Task: estimate the DFT-PBEsol result for W2CuAl5 [P4/mmm].
Answer: lattice parameter a 3.754 Å and unit cell dimension c 8.187 Å

Q: What does DFT-PBE give for Fe7Co [Im-3m]?
A: The lattice parameter a is 5.682 Å.

Task: estimate the DFT-PBEsol result for ordered AlP0.75As0.25 [R3m, No. 160].
Answer: lattice parameter a 3.918 Å, unit cell dimension c 38.09 Å, density 2.713 g cm⁻³, mean nearest-neighbour (NN) spacing 2.377 Å and average nearest-neighbor distance around As (CN = 4) 2.430 Å

Q: What does DFT-PBEsol give for Mo at the Ti position (site 2 of 2) in Ti2HfCN2 [Imm2, No. 44] (1-in-10 replacement)?
A: The lattice parameter a is 3.085 Å, the b lattice parameter is 4.332 Å, the unit cell dimension c is 9.264 Å, the average distance from the impurity site to the 6 nearest atoms is 2.206 Å and the relative change in mean atomic volume is 0.202 %.

Q: What does DFT-PBEsol give for CoNi2Si6 [Immm, No. 71]?
A: The lattice parameter a is 3.779 Å, the b lattice parameter is 5.350 Å and the unit cell dimension c is 11.31 Å.

Q: What does DFT-PBEsol give for Si at the C position (next to 4 Nb and 2 Ta) in ordered Ta1.5Nb1.5CN2 [Cm, No. 8] (16.7% Si-doped)?
A: The lattice parameter a is 12.19 Å, the b lattice parameter is 3.030 Å, the unit cell dimension c is 7.583 Å, the average distance from the impurity site to the 6 nearest atoms is 2.354 Å and the relative change in mean atomic volume is 2.953 %.

When Ge3N4 (Fd-3m) is measured, a = 8.213 Å (powder, X-ray diffraction).
Task: estimate the DFT-PBEsol result for γ-Ge3N4 [Fd-3m, No. 227].
Answer: lattice parameter a 8.233 Å

Q: What does DFT-PBEsol give for As at the Te position (next to 2 Cd and 2 Zn) in Cd2ZnTe3 [Imm2, No. 44] (6.67% As-doped)?
A: The lattice parameter a is 4.429 Å, the b lattice parameter is 13.39 Å, the unit cell dimension c is 6.355 Å, the average distance from the impurity site to the 4 nearest atoms is 2.495 Å and the relative change in mean atomic volume is -1.792 %.

Measurements on Pd5InAs (P4/mmm) find a = 3.966, c = 6.931 Å (tetragonal).
Q: What does DFT-PBEsol give for Pd5InAs [P4/mmm, No. 123]?
A: The lattice parameter a is 3.988 Å and the unit cell dimension c is 6.967 Å.

Task: estimate the DFT-PBEsol result for RhCuAl2 [Pmm2, No. 25].
Answer: lattice parameter a 2.969 Å, b lattice parameter 5.960 Å and unit cell dimension c 8.829 Å

In experiments on CuI (F-43m), a = 6.04 Å (cF8) and the density is 5.68 g/cm³ (marshite, measured specific gravity).
Q: What does DFT-PBEsol give for gamma-CuI [F-43m]?
A: The lattice parameter a is 5.943 Å, the density is 6.027 g cm⁻³, the mean nearest-neighbour (NN) spacing is 2.573 Å and the average nearest-neighbor distance around I (CN = 4) is 2.573 Å.

Task: estimate the rev-vdW-DF2 result for Cl at the S position (site 2 of 4) in GeSb2S4 [R3m, No. 160] (6.25% Cl-doped).
Answer: lattice parameter a 3.862 Å, unit cell dimension c 38.38 Å, average distance from the impurity site to the 3 nearest atoms 2.872 Å and relative change in mean atomic volume 1.743 %

Task: estimate the DFT-PBE result for FeCoSn2 [P6/mmm, No. 191].
Answer: lattice parameter a 5.295 Å, unit cell dimension c 8.733 Å, density 8.275 g cm⁻³, mean nearest-neighbour (NN) spacing 2.622 Å and average nearest-neighbor distance around Co (CN = 10) 2.630 Å

Task: estimate the r2SCAN+D3(BJ) result for NbSnS3Se [Cm, No. 8].
Answer: lattice parameter a 13.42 Å, b lattice parameter 3.597 Å and unit cell dimension c 13.14 Å

Task: estimate the DFT-r2SCAN result for KIn2Ga2 [I4/mmm].
Answer: lattice parameter a 4.654 Å and unit cell dimension c 11.67 Å

Q: What does rev-vdW-DF2 give for ScGe2SbTe5 [P3m1, No. 156]?
A: The lattice parameter a is 4.215 Å and the unit cell dimension c is 17.07 Å.

Q: What does DFT-PBEsol give for Ti at the Mo position in Ta2Mo2CN [I-4m2, No. 119] (1-in-10 replacement)?
A: The lattice parameter a is 4.333 Å, the unit cell dimension c is 8.053 Å, the average distance from the impurity site to the 3 nearest atoms is 2.113 Å and the relative change in mean atomic volume is 0.338 %.

Task: estimate the DFT-PBE result for Ti at the Sc position (site 2 of 2) in Y3Sc2AlN6 [P3m1, No. 156] (1-in-6 replacement).
Answer: lattice parameter a 3.282 Å, unit cell dimension c 16.00 Å, average distance from the impurity site to the 6 nearest atoms 2.206 Å and relative change in mean atomic volume -1.362 %

Q: What does DFT-PBEsol give for ordered In0.75Ga0.25P [P1, No. 1]?
A: The lattice parameter a is 4.075 Å, the b lattice parameter is 7.063 Å and the unit cell dimension c is 7.068 Å.

Task: estimate the DFT-PBE result for CoAg [R-3m, No. 166].
Answer: lattice parameter a 2.715 Å, unit cell dimension c 13.69 Å, density 9.506 g cm⁻³, mean nearest-neighbour (NN) spacing 2.715 Å and minimum atomic pair distance r_min 2.715 Å

Q: What does DFT-PBEsol give for SnSiO4 [C2221]?
A: The lattice parameter a is 7.230 Å, the b lattice parameter is 7.252 Å, the unit cell dimension c is 7.477 Å, the density is 3.572 g cm⁻³, the mean nearest-neighbour (NN) spacing is 1.685 Å and the average nearest-neighbor distance around Sn (CN = 4) is 1.942 Å.

Q: What does DFT-PBEsol give for Re substituting for Mo (next to 4 Mo and 4 W) in W5Mo3 [C2/m] (11.1% Re)?
A: The lattice parameter a is 5.448 Å, the b lattice parameter is 17.76 Å, the unit cell dimension c is 2.729 Å, the average distance from the impurity site to the 8 nearest atoms is 2.721 Å and the relative change in mean atomic volume is -0.195 %.

Task: estimate the DFT-PBEsol result for Li2AgP [P63/mmc, No. 194].
Answer: lattice parameter a 4.278 Å and unit cell dimension c 7.615 Å

Task: estimate the DFT-r2SCAN result for CrReO4 [P-43m, No. 215].
Answer: lattice parameter a 4.375 Å, density 5.991 g cm⁻³, mean nearest-neighbour (NN) spacing 1.805 Å and average nearest-neighbor distance around Cr (CN = 4) 2.029 Å

Task: estimate the DFT-PBEsol result for TaNbN [P3m1, No. 156].
Answer: lattice parameter a 3.100 Å and unit cell dimension c 4.799 Å

Q: What does PBE+D3(BJ) give for Si substituting for Ga (site 1 of 4) in Ga4TeSe3 [P3m1] (25% Si)?
A: The lattice parameter a is 3.910 Å, the unit cell dimension c is 15.51 Å, the average distance from the impurity site to the 4 nearest atoms is 2.421 Å and the relative change in mean atomic volume is -0.496 %.

Task: estimate the DFT-PBE result for CaMgRb2F6 [Fm-3m].
Answer: lattice parameter a 8.614 Å

Q: What does DFT-r2SCAN give for Ga5AlAs6 [P3m1, No. 156]?
A: The lattice parameter a is 3.996 Å and the unit cell dimension c is 19.77 Å.

Q: What does DFT-r2SCAN give for Sn at the Si position (site 2 of 2) in TaTi3Si4 [Pmmm, No. 47] (12.5% Sn-doped)?
A: The lattice parameter a is 3.627 Å, the b lattice parameter is 4.483 Å, the unit cell dimension c is 7.611 Å, the average distance from the impurity site to the 12 nearest atoms is 2.867 Å and the relative change in mean atomic volume is 4.615 %.

Task: estimate the DFT-r2SCAN result for Br at the Te position (site 2 of 2) in ordered MgS0.75Te0.25 [Pm, No. 6] (1-in-4 replacement).
Answer: lattice parameter a 9.801 Å, b lattice parameter 4.099 Å, unit cell dimension c 9.916 Å, average distance from the impurity site to the 4 nearest atoms 2.783 Å and relative change in mean atomic volume -0.807 %

Task: estimate the DFT-PBEsol result for Sn at the Sb position (next to 1 Al and 3 B) in AlBSb2 [P3m1, No. 156] (1-in-18 replacement).
Answer: lattice parameter a 3.954 Å, unit cell dimension c 6.844 Å, average distance from the impurity site to the 4 nearest atoms 2.444 Å and relative change in mean atomic volume -0.662 %

Q: What does PBE+D3(BJ) give for P at the S position (site 3 of 4) in ordered W0.5Mo0.5S2 [R3m, No. 160] (1-in-16 replacement)?
A: The lattice parameter a is 3.167 Å, the unit cell dimension c is 35.23 Å, the average distance from the impurity site to the 3 nearest atoms is 2.412 Å and the relative change in mean atomic volume is -1.564 %.